First-principles data

compound & space group & system & lab value & theory & remark & result \\
\hline
PbSnO3 & C2/m & +1.5% biaxial strain in the (001) plane & unstrained PbSnO3 (phase not stated): density = 8.1 g/cm³ & r²SCAN+rVV10 & - & a-axis length 14.44 angstrom; lattice constant b 3.298 angstrom; c-axis lattice parameter 7.480 angstrom; ρ$_{calc}$ 8.009 g/cm^3; average nearest-neighbor distance 2.096 angstrom; shortest Sn–neighbor distance in the first coordination shell 2.034 angstrom \\
monoclinic ZnHgV$_{2}$O$_{7}$ & No. 5 & C2-type order, 33% pairs of dissimilar atoms & - & HSE & - & strong-absorption onset (α = 10 μm⁻¹) 3.632 eV; reflectivity at 589 nm 14.77 %; optical constant n at 589 nm 2.248; k (589 nm) 0.000; optical constant n at 193 nm 2.367; k (193 nm) 1.133 \\
Mg5Se4Te & I4/m & - & - & HSE & doubtful & electron effective mass 0.27 mₑ \\
Mg2MnWO6 & P2_1/c, no. 14 & - & - & GGA-PBEsol & - & ΔE$_{f}$ -2.28 eV atom⁻¹ \\
MoMn3Se4 & P-43m & - & - & rSCAN & doubtful & density of states within about 0.2 eV of the Fermi energy 0.612 states/eV per atom; electron spin polarization in an energy window around E$_{F}$ -100 %; largest on-site spin moment 4.061 Bohr magnetons \\
rhombohedral RbPbCl$_{3}$ & No. 167 & - & - & r²SCAN+SOC & - & theoretical E$_{g}$^dir 1.784 eV \\
tetragonal Mg$_{3}$Co$_{4}$Ga & No. 123 & lattice fixed to that of Mg$_{3}$Rh$_{4}$Ga & - & rMS-RPBEl & doubtful: the cell isn't fully relaxed & total magnetic moment per atom 0.59 μ_B/atom \\
trigonal K$_{2}$AgF$_{3}$ & No. 164 & - & - & rSCAN & - & electron effective mass 0.71 mₑ \\
orthorhombic YPd & No. 62 & - & - & PET-OMat-S (machine-learned potential) & - & atomic volume 22.5 Å^3/atom \\
orthorhombic ordered Zr$_{0.5}$Ti$_{0.5}$O$_{2}$ & No. 47 & - & - & rigid-ion Morse (force field) & - & atomic volume 11.8 Å^3/atom \\
trigonal SiC & No. 156 & - & SiC (4H, P63mc): hole mass = 1 m_e (density-of-states) & DFT-LDA & - & directional harmonic mean hole mass ⟨1/m$_{h}$*⟩⁻¹ 0.584 mₑ \\
tetragonal Ca$_{3}$Re$_{2}$O$_{7}$ & No. 139 & - & - & GGA-PBEsol & - & atomic volume 12.3 Å^3/atom \\
YAgSe2 & P-421m & - & - & r²SCAN & - & ΔE$_{f}$ -1.45 eV atom⁻¹ \\
hexagonal CaPdO$_{3}$ & No. 194 & - & - & GGA-PBEsol & - & electron effective mass 0.87 mₑ \\
trigonal Ba$_{3}$ScRu$_{2}$O$_{9}$ & No. 164 & - & - & HSE & - & largest on-site spin moment 1.970 Bohr magnetons \\
orthorhombic AuMnZrS$_{4}$ & No. 74 & - & - & PET-OMat-S (machine-learned potential) & without LO-TO splitting & highest phonon wavenumber at q = 0 (without LO–TO splitting) 355 cm^-1 \\
orthorhombic AlWTiHf$_{2}$N$_{5}$ & No. 44 & uniaxial [010] strain of +2% & - & GGA-PBEsol & - & atomic volume 10.2 Å^3/atom \\
cubic MnPd$_{2}$Li & No. 225 & lattice fixed to that of MnPd$_{2}$Ga & - & GGA-PBEsol & - & total magnetic moment per atom 1.12 μ_B/atom \\
tetragonal BaYFe$_{2}$O$_{5}$ & No. 123 & - & - & DFT-LDA & not the ground state & total magnetic moment per atom 0.79 μ_B/atom \\
orthorhombic Tl$_{2}$Ni$_{3}$Se$_{4}$ & No. 69 & - & - & LC-ωPBE & - & theoretical E$_{g}$ 4.39 eV \\
tetragonal BaMnNiAs$_{2}$ & No. 119 & 120-degree spiral spin configuration & - & GGA-PBEsol & - & total magnetic moment per atom 0.00 μ_B/atom \\
KFeSe2 & C2/c & - & - & GGA-PBEsol & doubtful: the gap is so narrow that the bands may be inverted & directional harmonic mean hole mass ⟨1/m$_{h}$*⟩⁻¹ 0.948 mₑ \\
monoclinic CoPtNi$_{2}$Si$_{4}$ & No. 6 & uniaxial [100] strain of +2% & - & r²SCAN & - & a-axis length 5.312 angstrom; lattice constant b 3.307 angstrom; c-axis lattice parameter 5.763 angstrom; ρ$_{calc}$ 7.934 g/cm^3; average nearest-neighbor distance 2.294 angstrom; shortest Co–neighbor distance in the first coordination shell 2.297 angstrom \\
r-BN & - & - & optical gap = 5.95 eV (3-layer polytype, 8 K, micro-photoluminescence) & rVV10 & - & theoretical E$_{g}$ 4.08 eV \\